| crystal | space group | measured | functional | remark | result |
|---|---|---|---|---|---|
| Li2SO4·H2O | P21 | volume = 10.33 Å³/atom (diffraction) | r2SCAN meta-GGA | - | volume 10.2 Å³ per atom |
| rhombohedral RbTi2(PO4)3 | R-3c | - | BLYP | - | isotropic shear modulus 56.5 GPa; isotropic Young's modulus 145 GPa; isotropic Poisson's ratio 0.283; elastic constant C11 162 GPa; elastic constant C12 64.5 GPa; elastic constant C13 89.9 GPa |
| C15 YIr2 | - | formation enthalpy = -178 kJ/mol, or -0.616 eV per atom (give or take 0.029, by direct-synthesis calorimetry) | vdW-DF3-opt2 | - | formation energy -0.82 eV per atom |
| tetragonal NaAlGe | P4/nmm | - | BEEF-vdW | - | formation energy -0.18 eV per atom |
| BiCuOSe | P4/nmm | longitudinal speed of sound = 3.29 km/s (polycrystal, 295 K, ultrasonic pulse-echo), transverse speed of sound = 1900 m/s (298 K), Debye temperature = 243 K (polycrystal, from elastic constants, from ultrasonic speeds of sound) | r2SCAN meta-GGA | - | longitudinal speed of sound 3.84 km/s; transverse speed of sound 1.93 km/s; Debye temperature 246 K |
| tetragonal IrO2 | P4_2/mnm | - | r2SCANh | - | magnetic moment 0.28 μB per atom |
| eitelite Na2Mg(CO3)2 | - | bulk modulus = 68.6 GPa (single crystal, synchrotron single-crystal XRD in a diamond-anvil cell) | vdW-DF3-opt2 | - | bulk modulus 74 GPa |
| calcite-type FeCO3 | - | - | r2SCAN meta-GGA | in its own antiferromagnetic order | magnetic moment 0.00 μB per atom |
| tetragonal LaCoGe3 | I4mm | - | DFT (PBEsol) | - | formation energy -0.69 eV per atom |
| orthorhombic Cs2AgVS4 | Fddd | volume = 30.87 Å³/atom (diffraction) | AM05 | - | volume 31.5 Å³ per atom |
| GdScS3 | Pnma | volume = 21.24 Å³/atom (diffraction) | B3LYP | - | volume 22.4 Å³ per atom |
| orthorhombic InBr | Cmcm | static permittivity = 34.7 | DFT (PBE) | - | static dielectric constant 46.4 |